Formula & Space group & Case & Functional & Remark & Result & experimental value \\
\hline
C7H8Cl2O4 & C2 & at 2 GPa & HSE06+D3 & - & calculated band gap 5.23 eV & - \\
PtPdLiGa & P4mm & - & PET-OMAD-S (machine-learned potential) & without LO-TO splitting & top optical phonon 439 cm-1 & - \\
CaAgF4 & I4/mcm & - & optB88-vdW & - & volume 14.1 Å³/atom & - \\
VWSi2C4 & P3m1 & - & PET-OMAD-S (machine-learned potential) & - & bulk modulus 219 GPa & - \\
InAg3P2O8 & C2/m & - & HSE06 & - & volume 12.8 Å³/atom & - \\
SnNi3 & Pmmn & - & MACE-MPA-0 (machine-learned potential) & - & energy of formation -0.17 eV/atom & SnNi3 (P63/mmc): formation enthalpy -93.8 kJ/mol \\
K2CrCl2Br2 & I4/mmm & - & r2SCAN+SOC & - & density of states within about 0.2 eV of the Fermi level 0.148 states/eV per atom; largest spin moment on one atom 3.809 μB; largest orbital moment on one atom, in size 0.017 μB & - \\
ZrBaF6 & Fm-3m & -1.5% equibiaxial strain in (110) & r²SCAN & - & volume 24.1 Å³/atom & unstrained ZrBaF6 (Cmme): volume 15.02 Å³/atom (293 K, diffraction) \\
Fe2RuCr & P4/mmm & +0.8% [110] uniaxial strain & BEEF-vdW & doubtful & volume 12.4 Å³/atom & - \\
Pb2CdO3 & I4/mmm & - & vdW-DF-C09 & - & energy of formation -1.28 eV/atom & - \\
YWF6 & Fm-3m & +1% biaxial strain in the (001) plane & SCAN+rVV10 & - & density of states within about 0.2 eV of the Fermi level 1.727 states/eV per atom & - \\
guanajuatite (Bi2Se3) & - & - & HSE06 & - & calculated band gap 1.51 eV & Bi2Se3 (tetradymite, R-3m): band gap 0.27 eV (298 K) \\
ordered Bi2Se0.5Te2.5 & Imm2 & - & GGA-PBEsol & - & volume 31.5 Å³/atom & - \\
Pt3Co & I4/mmm & - & MS-PBEl & - & density of states within about 0.2 eV of the Fermi level 1.109 states/eV per atom; mean Fermi velocity 2.900 10⁵ m/s; spin polarisation near the Fermi level 0.00 %; largest spin moment on one atom 2.095 μB & Pt3Co (Pm-3m): ordered moment 1.64 μB (for Co, polarized neutron diffraction) \\
Pb3Ni2Se5 & Cmmm & - & PBEsol+DMFT & - & largest lasting moment of a d shell in the paramagnet 1.000 μB; largest instantaneous moment of a d shell 1.189 μB & - \\
Al2Ba3O6 & I4/mmm & - & MACE-MPA-0 (machine-learned potential) & - & volume 15.3 Å³/atom & - \\
GaCoZr4 & P4/mcc & - & PET-OMat-S (machine-learned potential) & without LO-TO splitting & top optical phonon 212 cm-1 & - \\
TiTa2Si3C6 & P3m1 & - & LAK & doubtful: the average over energy may be far from the value at the Fermi level itself, and can even change the other way & density of states within about 0.4 eV of the Fermi level 0.280 states/eV per atom & - \\
Y4AgAuZn2 & Pmm2 & - & HSE06 & doubtful: it includes the strain energy of another functional's geometry & energy of formation -0.52 eV/atom & - \\
Sb2Ga2NAs3 & P3m1 & - & HSE06 & doubtful: it includes the strain energy of another functional's geometry & energy of formation 0.20 eV/atom & - \\
In5Te6 & C2/m & - & GGA-PBEsol & - & volume 29.9 Å³/atom & - \\
In2AuAg2Co & P-4m2 & - & LDA & doubtful: it includes the strain energy of another functional's geometry & energy of formation 0.11 eV/atom & - \\
OsAsSe & P21/c & - & HSE06 & - & mean electron mass 1.31 m_e & - \\
Al4NiCoAg2 & P4mm & same cell size and shape as Ru2CoNiAl4 & r²SCAN & - & density of states within about 0.2 eV of the Fermi level 0.208 states/eV per atom; spin polarisation near the Fermi level 10.28 %; shear modulus (Hill average) 89.43 GPa; Young's modulus (Hill average) 236.1 GPa; elastic constant C11 272.1 GPa; elastic constant C12 189.2 GPa & - \\